Simulation summary

At the PET-OMAD-S (machine-learned potential) level, Ni3Pb2Se2 shandite shows a shear modulus (Hill average) of 24.45 GPa, a Young's modulus (Hill average) of 64.86 GPa, an elastic constant C11 of 86.07 GPa, an elastic constant C12 of 47.88 GPa, an elastic constant C13 of 49.50 GPa and an elastic constant C33 of 96.30 GPa.
According to HSE06@PBE, Li3Sb [Fm-3m] has a theoretical smallest direct gap of 3.194 eV. In the lab, Li3Sb (Fm-3m) shows a smallest direct gap of 3.1 eV (film, optical).
According to r2SCAN meta-GGA, AuCu3-type LaPd3 (-1.2% (001) biaxial strain) has a volume of 18.3 Å³ per atom. In experiments on unstrained LaPd3 (Pm-3m), the volume is 18.98 Å³/atom (diffraction).
According to DFT (PBE), Nb2IrCu [Pmm2, no. 25] has a theoretical band gap of 0.00 eV.